{"formula": "Pt₂PdNi₃", "sg": "No. 156", "xc": "EAM (force field)", "lowest zone-center optical phonon frequency (negative if imaginary) [1/cm]": 46.04}
{"formula": "Al3As2Sb", "sg": "P63mc", "case": "(10-10) surface, 10.7 Å film", "xc": "DFT-r2SCAN", "theoretical E_gap [eV]": 1.2}
{"formula": "HfW₃N₂", "sg": "No. 99", "case": "C_N (next to 4 Hf and 2 W), 1 out of 8", "xc": "AM05", "remark": "doubtful: it includes the strain energy of another functional's geometry", "substitutional energy [eV]": 1.9}
{"formula": "Hf₂PtAu", "sg": "No. 11", "case": "(010)-oriented surface, 8.7-Å-thick slab", "xc": "DFT-HSE06", "DOS near EF (about ±0.2 eV) [states/eV per atom]": 0.641}
{"formula": "Cs₂HgI₄", "sg": "No. 4", "case": "Se_I (site 3 of 4), 1 out of 16", "xc": "DFT-HSE06", "remark": "doubtful", "theoretical max. energy gap near EF [eV]": 1.349}
{"formula": "Ti₂Si", "sg": "No. 140", "xc": "PBEsol+DMFT", "largest persistent d-electron local moment in the paramagnet [μB]": 0.086, "largest instantaneous d-shell moment m_inst [μB]": 1.645, "m*/m_band": 1.172}
{"formula": "Mn₂CoRh₅Al₈", "sg": "No. 139", "xc": "MACE-MPA-0 (machine-learned potential)", "bulk modulus B0 [GPa]": 150}
{"formula": "HgZn₄S₄Se", "sg": "No. 44", "case": "(010)-oriented surface, 7.8-Å-thick slab", "xc": "DFT-r2SCAN", "average distance from each atom to its closest neighbor [Å]": 2.318, "extent of the slab's atomic coordinates along the surface normal [Å]": 6.454, "minimum distance between any two atoms [Å]": 2.268}
{"formula": "MgSb2P2O10", "sg": "P1", "case": "Ge substituting for P (site 1 of 2), 1 in 6", "xc": "r²SCAN+D3(BJ)-ATM", "net spin magnetisation per cell [μB]": 1, "highest spin moment of any atom [μB]": 0.175}
{"formula": "NaTlSbCl6", "sg": "P312", "case": "neutral O interstitial, 27-atom cell", "xc": "DFT-PBEsol", "DOS near EF (about ±0.4 eV) [states/eV per atom]": 0.163}
{"formula": "Al₂BP₃", "sg": "No. 44", "xc": "DFT-HSE06", "cell volume per atom [A^3/atom]": 17}
{"formula": "Sr₂Au", "sg": "No. 58", "case": "(001)-oriented surface, 9.0-Å-thick slab", "xc": "r²SCAN+SOC", "E_surf [J m-2]": 0.6}
{"formula": "SnCl₂", "sg": "No. 12", "case": "isolated sheet, 2 monolayers", "xc": "r²SCAN+rVV10", "average distance from each atom to its closest neighbor [Å]": 2.714, "thickness d from the bottommost to the topmost atom [Å]": 8.951, "mean interlayer d-spacing [Å]": 5.040}
{"formula": "Rb₂K₂Mg₄Bi₃Sb", "sg": "No. 107", "xc": "DFT-r2SCAN", "cell volume per atom [A^3/atom]": 34}
{"formula": "La2Pd3IrSn4", "sg": "C222", "case": "Zn substituting for Pd (4-fold site), 1 in 9", "xc": "DFT-r2SCAN", "lattice parameter a [Å]": 6.448, "b-axis length [Å]": 6.461, "cell parameter along the c axis [Å]": 10.83, "mean distance between the dopant and its 4 nearest neighbours [Å]": 2.648, "relative change in volume per atom [%]": 0.082}
{"formula": "Al₃NP₂", "sg": "No. 156", "case": "neutral P_Al (site 2 of 6), supercell of 36 atoms", "xc": "r²SCAN0", "theoretical max. energy gap near EF [eV]": 1.541, "theoretical energy gap between occupied and unoccupied states [eV]": 1.541}
{"formula": "PdPb₂", "sg": "No. 140", "xc": "OFR2", "cell volume per atom [A^3/atom]": 23, "expt.": "volume = 22.95 Å³/atom (diffraction)"}
{"formula": "La6SnBi", "sg": "P4/mmm", "case": "neutral Bi-on-La antisite (next to 2 Bi, 8 La and 2 Sn), 32-atom cell, from the pure elements", "xc": "MACE-MPA-0 (machine-learned potential)", "E_f [eV]": -0.7}
{"formula": "Sc₄Pd₂CuIn", "sg": "No. 166", "case": "(101̄0)-oriented surface, 6.8-Å-thick slab", "xc": "DFT-PBEsol", "E_surf [J m-2]": 1.5}
{"formula": "RhIn4", "sg": "P4/mmm", "xc": "WC", "DOS near EF (about ±0.2 eV) [states/eV per atom]": 0.533}
{"formula": "Hf₂GaC", "sg": "No. 166", "xc": "HSE12", "theoretical E_gap [eV]": 0.0}
{"formula": "Pt₄SSe₅Te₂", "sg": "No. 1", "case": "neutral Pt_Se (site 3 of 5), 24-atom cell, μi = μi(pure element)", "xc": "rev-vdW-DF2", "remark": "doubtful: it includes the strain energy of another functional's geometry", "E_f [eV]": 1.0}
{"formula": "Zr₄CoPt", "sg": "No. 124", "case": "(101)-oriented surface, 6.2-Å-thick slab", "xc": "DFT-PBEsol", "theoretical E_gap [eV]": 0.0}
{"formula": "BaInTaO₅", "case": "(110) slab, roughly 11 angstroms thick, using the ordered phase's crystallographic axes, outermost barium atoms replaced by radium", "xc": "DFT-PBEsol", "average distance from each atom to its closest neighbor [Å]": 2.040, "thickness d from the bottommost to the topmost atom [Å]": 9.138, "minimum distance d_min from a substitution site to any atom in the rest of the slab [Å]": 2.592}